PBE gives CaSrHf2O6 (space group P4/mmm) (at 10 GPa) a calculated electronic band gap of 3.8 eV.
WC gives InGaAl2O6 (space group R3) (at 5 GPa) a calculated electronic band gap of 3.2 eV.
PBEsol gives zirconium nickel tin (ZrNiSn) (space group P-62m) (on the lattice of ZrNiAl) a calculated electronic band gap of 0.0 eV. Measurements on unstrained ZrNiSn (half-Heusler, F-43m) find a band gap of 0.66 eV (single crystal, ARPES).
PBE+D4 predicts that lithium tetrafluoroaluminate (LiAlF4) (space group Cmmm) has a calculated electronic band gap of 7.6 eV.
GW (G0W0 from PBE) gives ScBN2 (space group P3m1) a calculated electronic band gap of 2.8 eV.
PBE gives ordered Cd0.25Zn0.75O (space group Amm2) a calculated electronic band gap of 0.3 eV. Experiment gives Cd0.25Zn0.75O (alloy, P63mc) a band gap of 2.46 eV (film, near-band-edge luminescence).
PBEsol gives ordered W0.75Mo0.25O3 (space group P4/mmm) (-1.2% biaxial strain in the (110) plane) a calculated electronic band gap of 0.2 eV.
PBE0@PBE predicts that a 2D sheet of ordered In0.5Ga0.5S (+1.5% uniaxial strain in its plane, at right angles to a shortest lattice vector) has a calculated electronic band gap of 3.4 eV.
GW (G0W0 from PBE) gives 2H-silicon carbide (+2.25% shear strain between [0001] and [1-100]) a calculated electronic band gap of 3.1 eV. Measurements on unstrained SiC (2H, P63mc) find a band gap of 3.3 eV (298 K, indirect, approximate).
HSE06@PBE gives ordered Hf0.8Zr0.2Se2 (space group P-3m1) (+1.2% biaxial strain in the (0001) plane) a calculated electronic band gap of 1.0 eV.
HSE03 gives La3Ta2N3O4 (space group I-4m2) a calculated electronic band gap of 0.0 eV.
LDA gives CsHgSbSe3 (space group Cmc21) (+1% biaxial strain in the (100) plane) a calculated electronic band gap of 0.8 eV. Experimentally, unstrained CsHgSbSe3 (Cmcm) has a band gap of 1.6 eV (powder, diffuse reflectance).
HSE06 gives Mo4SSe5Te2 (space group Pm) (-2.25% uniaxial strain along [010]) a calculated electronic band gap of 1.0 eV.
PBE0@PBE predicts that YTaO4 (space group P-4m2) has a calculated electronic band gap of 5.0 eV. Experimentally, YTaO4 (phase not stated) has an optical gap of 5.1 eV (absorbance spectrum).
PBEsol gives InVCSn (space group P3m1) (at 1 GPa) a calculated electronic band gap of 0.0 eV.
LDA predicts that ZrSiC2 (space group R3m) (+2.25% uniaxial strain along [0001]) has a calculated electronic band gap of 0.8 eV.
PBEsol predicts that CoNi2Si6 (space group Immm) (-1.5% biaxial strain in the (001) plane) has a calculated electronic band gap of 0.0 eV.
HSE06@PBE predicts that YGaAl2N4 (space group Cm) has a calculated electronic band gap of 3.4 eV.
GW (G0W0 from PBE) gives rock salt cesium bromide a calculated electronic band gap of 6.6 eV. As measured, CsBr (Pm-3m) has a band gap of 7.3 eV.
LDA predicts that HfZr3O8 (space group Amm2) has a calculated electronic band gap of 4.0 eV.
TPSS gives ordered W0.25Mo0.75N (space group P-3m1) (-2% biaxial strain in the (0001) plane) a calculated electronic band gap of 0.0 eV.
PBEsol gives Ni3Cu (space group Cmmm) a calculated electronic band gap of 0.0 eV.
PW91 predicts that FePtAuNi (space group Pmmm) (remark: not the ground state) has a calculated electronic band gap of 0.0 eV.
PBEsol predicts that ordered Ge0.25Si0.75O2 (space group Pmmm) (+2.25% shear strain between [001] and [100]) has a calculated electronic band gap of 3.9 eV.